Simulation summary

Compound, Space group, System, Functional, Remark, Result, experiment
WMo3, R-3m, -2.4% uniaxial strain along [1-100], EAM (force field), -, volume 15.6 A^3/atom, -
Ti4Pt3NiGe4, R3m, +1.5% biaxial strain in the (0001) plane, DFT (r2SCAN), -, calculated smallest valence-to-conduction band gap at the same k-point 1.267 eV, -
Zr3AlC2 MAX phase, -, -, DFT (PBEsol), -, ΔH_f -0.82 eV atom⁻¹, -
Ir2NiSi6, Immm, -, MACE-MPA-0 (machine-learned potential), without LO-TO splitting, highest optical phonon frequency at Γ 354 1/cm, -
Sr2Ag5Zn5, P6mm, +1% biaxial strain in the (0001) plane, DFT (PBE), -, average in-plane stress (σ_xx + σ_yy)/2 (tensile > 0) 0.956 GPa, -
Mg3P2, Pn-3m, -, PBE+D3, -, volume 21.0 A^3/atom, volume = 20.75 Å³/atom (diffraction)
δ′-NbN, -, "+2% uniaxial strain along [0001], other dimensions held", DFT (r2SCAN), -, "electronic density of states near the Fermi level (within about 0.2 eV) 0.181 states/eV per atom; mean magnitude of the group velocity on the Fermi surface 3.960 10⁵ m/s; ΔE vs. the undeformed cell 8.187 meV atom⁻¹; uniaxial stress (+ tensile, − compressive) 12.36 GPa", -
Co2P, Fm-3m, +2.25% biaxial strain in the (001) plane, DFT (r2SCAN), without LO-TO splitting, highest optical phonon frequency at Γ 392 1/cm, -
CdZnSn2O6, R3, -, SevenNet-l3i5 (machine-learned potential), -, G_VRH 37.04 GPa; VRH Young's modulus 101.5 GPa; elastic stiffness constant C11 244.2 GPa; elastic stiffness constant C12 126.4 GPa; elastic stiffness constant C13 77.05 GPa; elastic stiffness constant C33 163.1 GPa, -
FeNi6Al, P4/mmm, -, DFT (PBE), -, electronic density of states near the Fermi level (within about 0.2 eV) 0.787 states/eV per atom; spin polarization near the Fermi level -46.20 %; maximum site-projected spin moment 2.861 Bohr magnetons, -
Pb4Sn3Ge, P-43m, -, MACE-MPA-0 (machine-learned potential), -, volume 37.4 A^3/atom, -
Al4Se3S, P3m1, -, LDA (VWN), -, calculated smallest valence-to-conduction band gap at the same k-point 1.987 eV, -
hexagonal GaInO3, P63/mmc, -, DFT (r2SCAN), without LO-TO splitting, highest optical phonon frequency at Γ 674 1/cm, -
HfTi3O8, C222, -, DFT-LDA, doubtful: it includes the strain energy of another functional's geometry, ΔH_f -3.48 eV atom⁻¹, -
Hg5Se2Te3, I-4m2, -, DFT (r2SCAN), -, min. optical phonon freq. at Γ (imag. as negative) 12.88 1/cm, -
Fe2ZnHgSb4, P-3m1, -, DFT (PBEsol), -, lattice parameter a 4.202 Å; cell length c 21.12 Å; mass per unit volume 8.891 g/cc; average nearest-neighbor distance 2.608 Å, -
WPtS2Te2, P-6m2, -, r2SCAN+D3(BJ), -, electronic density of states near the Fermi level (within about 0.2 eV) 0.508 states/eV per atom, -
SnGeO4, I4_1/a, -, DFT (PBE), -, mass per unit volume 6.548 g/cc; average nearest-neighbor distance 1.860 Å; lattice parameter a 4.864 Å; cell length c 10.95 Å; average distance from the Sn site to its 8 nearest neighbors 2.228 Å, -
ZrSiS4, R-3m, -, LAK, doubtful: it includes the strain energy of another functional's geometry, ΔH_f -0.49 eV atom⁻¹, -
TaNb3N4, Pmm2, -, DFT (PBEsol), -, ΔH_f -1.13 eV atom⁻¹, -
Mo3SnTe8, -, "2D sheet, +1.2% biaxial strain in its plane", DFT-LDA, -, electronic density of states near the Fermi level (within about 0.2 eV) 0.486 states/eV per atom, -
orthorhombic tridymite (SiO2), C2221, -, DFT (PBEsol), -, electron effective mass m* 0.55 m₀, "SiO2 (amorphous): electron mass = 0.5 m_e (film, tunnelling effective mass, thermally grown thin oxide, Fowler-Nordheim tunnelling)"
MoZrC2, P3m1, -, DFT (PBEsol), -, volume 12.9 A^3/atom, -
HfZrSn4S12, -, 2D sheet, DFT (PBE), -, hole conductivity effective mass (directional harmonic mean) 0.390 m₀, -